DFT results

Formula  Symmetry  Case  Functional  Remark  EA [eV]  experimental value
Ba2RuO2Se2  C2/m  (010) surface, 4.0 Å film  PBEsol  -  3.15  -
ordered Cd0.5Hg0.5Te  -  film with its surfaces parallel to the (001) planes, ca. 12 Å thick, in the ordered crystal's own setting  optB86b-vdW  -  4.10  -
InGaPSb  P3m1  (11-20) surface, 6.3 Å film  r²SCAN  -  4.64  -
monoclinic MgCdZnTe3(010) surface  Cm, no. 8  d_slab = 8.9 Å  HISS+SOC  -  3.17  -
tetragonal RbNaS(100) surface  P4/nmm, no. 129  d_slab = 11.6 Å  sX-LDA  -  1.92  -
orthorhombic cadmium(II) selenide (CdSe)  Pmmn, no. 59  (100) face, d_slab = 6.5 Å  r²SCAN  -  4.15  CdSe (P63mc): electron affinity 4.87 eV (photoemission ionisation energy minus band gap)
orthorhombic BiGaO3(001) surface  Pnma, no. 62  d_slab = 10.8 Å  LDA  doubtful: the cells may differ in a second way, such as a distortion that only some of them made, so their differences needn't come from the stated change  2.52  -
Ba2MgF6  -  film with its surfaces parallel to the (100) planes, thickness ≈ 8 Å, indices referred to the ordered cell, H substituted for the outermost F  HSE06  -  1.16  -